First-principles data

| formula | space group | system | method | remark | result | experiment |
|---|---|---|---|---|---|---|
| orthorhombic ordered Ba₀.₅Sr₀.₅HfO₃ | Cmmm, #65 | +1.5% axial strain along [100] at fixed cross-section | HSE06@PBE | - | calculated energy gap 5.3 eV | - |
| hexagonal ordered NaGe₀.₅Sn₀.₅O₂ | P6̄m2, #187 | - | MACE-MPA-0 (machine-learned potential) | without LO-TO splitting | highest Γ-point phonon frequency 545 1/cm | - |
| monoclinic KInP₂Te₇ | C2, #5 | - | GGA-PBEsol | - | calculated energy gap 0.0 eV | - |
| ZrSnS₄ | - | 2D slab | GGA-PBEsol | - | unit cell dimension a 3.625 Å; cell length b 6.370 Å; average nearest-neighbor distance ⟨dNN⟩ 2.545 Å; thickness t measured between outermost atomic centres 2.931 Å | - |
| Si | - | - | GW (G0W0 from LDA) | - | calculated direct gap Eg,dir 3.195 eV | smallest direct gap = 3.29 eV (at 300 K, by electroreflectance, on a single crystal) |
| monoclinic Nb₃W₃C₂N₄ | Cm, #8 | ε_biax = +0.75% in the (001) plane | r²SCAN | - | maximum first-shell bond length around nitrogen 2.264 Å; εzz (z normal to the (001) plane) -0.470 % | - |
| rhombohedral CsLuF₄ | R3̄m, #166 | - | GGA-PBEsol | - | compression modulus 59 GPa | - |
| tetragonal Mo5Si3 | I4/mcm | +3% biaxial strain in the (110) plane | GGA-PBEsol | - | unit cell dimension a 9.663 Å; lattice constant c 5.016 Å; ρ 8.009 g/cm3; average nearest-neighbor distance ⟨dNN⟩ 2.526 Å; shortest Mo nearest-neighbour distance 2.501 Å; maximum first-shell bond length around molybdenum 3.305 Å | unstrained Mo5Si3 (I4/mcm): a = 9.648, c = 4.908 Å (powder XRD), density = 8.14 g/cm³ (X-ray) |
| trigonal ordered WSe₁.₂₅Te₀.₇₅ | P3m1, #156 | - | HSE06@PBE | - | calculated energy gap 0.9 eV | - |
| cubic Ru₂P | Fm3̄m, #225 | - | GGA-PBEsol | - | compression modulus 268 GPa | - |
| tetragonal Fe₃C₂ | I4/mmm, #139 | +1.5% (001) biaxial strain, out-of-plane dimension fixed | GGA-PBE | - | magnetic moment 0.9 Bohr magnetons per atom | - |
| Ni2AuSn | P4/mmm | - | GGA-PBE | - | E_form -0.1 eV atom⁻¹ | - |
| cubic ordered Mg₀.₂₅Zn₀.₇₅O | P4̄3m, #215 | - | GGA-PBEsol | - | me* 0.19 m₀ | - |
| tetragonal Sb₂Sr₂CaCu₂O₈ | I4/mmm, #139 | - | r2SCAN+rVV10 | - | atomic volume 14 Å³ per atom | - |
| trigonal Ti₂MoN₃ | P3̄m1, #164 | - | TPSS | - | DOS within ~0.2 eV of EF 0.494 states/eV per atom | - |
| orthorhombic ordered PbZr₀.₅Ti₀.₅O₃ | Imm2, #44 | - | GW (G0W0 from PBE) | - | calculated energy gap 3.8 eV | - |
| M'-YTaO4 | P2/c | -0.5% uniaxial strain along [010] | GGA-PBE | - | atomic volume 13 Å³ per atom | unstrained YTaO4 (P2/c): volume = 12.22 Å³/atom (diffraction) |
| tetragonal PbZrO₃ | P4mm, #99 | - | AM05 | doubtful: it includes the strain energy of another functional's geometry | E_form -2.4 eV atom⁻¹ | - |
| rhombohedral MnTi₂SnO₆ | R3, #146 | ε_biax = +2% in the (0001) plane | CHGNet 0.3.0 (machine-learned potential) | - | atomic volume 12 Å³ per atom | - |
| rhombohedral Na₂TiWO₆ | R3, #146 | -1.5% [112̄0] uniaxial strain | GGA-PBE | - | elastic strain energy 1.190 meV per atom; uniaxial stress σ (positive in tension) -2.225 GPa | - |
| rhombohedral ordered Sc₀.₅Ga₀.₅N | R3̄m, #166 | ε_biax = -1% in the (0001) plane | RPBE | - | calculated energy gap 1.5 eV | - |
| Mn2Co3Ni3 | Pmm2 | +2.25% shear strain between [100] and [001] | PET-OMat-S (machine-learned potential) | - | elastic strain energy 2.290 meV per atom; shearing stress (τ) 2.917 GPa | - |
| cubic Sr₂ZrGeO₆ | Fm3̄m, #225 | - | rigid-ion Morse (force field) | - | atomic volume 13 Å³ per atom | - |
| Hf₂CS MAX phase | - | - | LDA | doubtful: it includes the strain energy of another functional's geometry | E_form -1.6 eV atom⁻¹ | - |
| cristobalite-type GeO₂ | P4₁2₁2, #92 | - | GGA-PBEsol | - | atomic volume 14 Å³ per atom | GeO2 (P42/mnm): volume = 9.21 Å³/atom (diffraction) |
| orthorhombic PdAuSn₈ | C222, #21 | - | GGA-PBEsol | doubtful: it includes the strain energy of another functional's geometry | E_form -0.2 eV atom⁻¹ | - |
| tetragonal Mn₂FeCo | P4mm, #99 | ε_biax = +1.5% in the (110) plane | MEAM (force field) | - | elastic strain energy 4.840 meV per atom; mean in-plane stress σ∥ (positive = tensile) 4.248 GPa | - |
| orthorhombic MgPb₂S₃ | Pmn2₁, #31 | - | GGA-PBEsol | - | atomic volume 24 Å³ per atom | - |
| orthorhombic Ge₂Si | Imm2, #44 | 4 GPa | GGA-PBEsol | - | unit cell dimension a 3.892 Å; cell length b 11.66 Å; lattice constant c 5.487 Å; ρ 4.626 g/cm3; average nearest-neighbor distance ⟨dNN⟩ 2.369 Å; shortest Ge nearest-neighbour distance 2.360 Å | - |
| hexagonal ordered GaSe₀.₅S₀.₅ | P6₃mc, #186 | -1% [11̄00] uniaxial strain | PBE+D3(BJ) | - | average strain perpendicular to the loading direction 0.233 % | - |
| MgZnSe2 | P3m1 | - | GGA-PBEsol | - | elastic stiffness coefficient c13 36.99 GPa; elastic stiffness coefficient c33 97.44 GPa; elastic stiffness coefficient c44 15.46 GPa | - |
| tetragonal InAuO | P4̄2m, #111 | 2 GPa | GGA-PBEsol | - | DOS within ~0.4 eV of EF 0.213 states/eV per atom | - |